formula; symmetry; case; measured; method; remark; highest zone-center phonon frequency [cm-1]
Pd2Sn2Sr; #139; -; -; rev-vdW-DF2; without LO-TO splitting; 175
rocksalt CdS; #225; ε_biax = +1% in the (110) plane; CdS (F-43m): highest zone-centre phonon 246 cm⁻¹ (film, 4.1 nm, 100 K, in situ resonant Raman); rVV10; without LO-TO splitting; 125
CsMgBiBr6; P312; -; -; r²SCAN; without LO-TO splitting; 235
high-pressure clinoenstatite (MgO3Si); -; -; MgO3Si (R-3): highest zone-centre phonon 802 cm⁻¹ (powder, 293 K, Raman spectroscopy); rigid-ion Morse (force field); without LO-TO splitting; 1007
Ba2IrNiO6; Fm-3m; -; -; r²SCAN; without LO-TO splitting; 707
NbO4Ru; #65; -; -; GGA-PBEsol; without LO-TO splitting; 688
Ta2Zr2Ru; I4/mmm; -; -; GGA-PBEsol; without LO-TO splitting; 197
BaCoIr2; #160; -; -; r²SCAN; without LO-TO splitting; 236
rhombohedral KNbO3; R3m; -; highest zone-centre phonon 600 cm⁻¹ (A1(TO) frequency); r²SCAN; without LO-TO splitting; 591
CoMnSe4Zn2; #111; +0.75% uniaxial deformation along [001]; -; MACE-MPA-0 (machine-learned potential); "doubtful: it relaxed to a cell whose proportions differ from the given one's by over 8%; without LO-TO splitting"; 199
In4NP2As; Pm; -; -; GGA-PBEsol; without LO-TO splitting; 485
CaPt2SnTi; #119; at the lattice parameters of CaTiPt2Al; -; PET-MAD-S 1.6 (machine-learned potential); without LO-TO splitting; 273
TeTi5; #65; at 4 GPa; -; GGA-PBEsol; without LO-TO splitting; 285
SrAg2Te2; I4/mmm; -; -; LDA; without LO-TO splitting; 142
BrCl2Cu2HgI; #1; ε_biax = -0.8% in the (001) plane; -; GFN1-xTB (tight binding); without LO-TO splitting; 245
Zn3BeN2O; P4/mmm; -; -; GGA-PBEsol; without LO-TO splitting; 1235
K2NaCaF6; Fm-3m; at 6 GPa; -; vdW-DF2; without LO-TO splitting; 518
ZrAgAl2; P4/mmm; -; -; optB88-vdW; without LO-TO splitting; 294
SnTi2Zn; #119; -; -; PET-OMat-S (machine-learned potential); without LO-TO splitting; 263
Al5PSb4; R3m; -; -; r²SCAN; without LO-TO splitting; 422
ordered Zr0.5Ti0.5Br4; #3; -; -; MACE-MPA-0+D3(BJ) (machine-learned potential); without LO-TO splitting; 329
WTi3; Cmmm; -; -; HSE; without LO-TO splitting; 187
CuNiSb2Sr2; #187; -; -; SevenNet-l3i5 (machine-learned potential); without LO-TO splitting; 168
ordered Sc2S0.5Se1.5Te; #160; -; -; rVV10; without LO-TO splitting; 291
H6IrKSr; #216; -; -; SevenNet-l3i5 (machine-learned potential); without LO-TO splitting; 2100
AuSbSe2; #166; -; -; PET-OMat-S (machine-learned potential); without LO-TO splitting; 240
ZrNbNiSi3; Amm2; -; -; r²SCAN; without LO-TO splitting; 388
AlIrRhZn; #216; -; -; HSE; without LO-TO splitting; 311
FePTe; #14; -; -; GGA-PBEsol; without LO-TO splitting; 443
BiSb3O8; C2; +3% biaxial strain in the (001) plane, other dimensions held; -; r²SCAN; without LO-TO splitting; 754
AgAu2In2Ni; #5; -; -; MACE-MPA-0 (machine-learned potential); without LO-TO splitting; 175
L10 IrNb; -; -; -; HSE; without LO-TO splitting; 210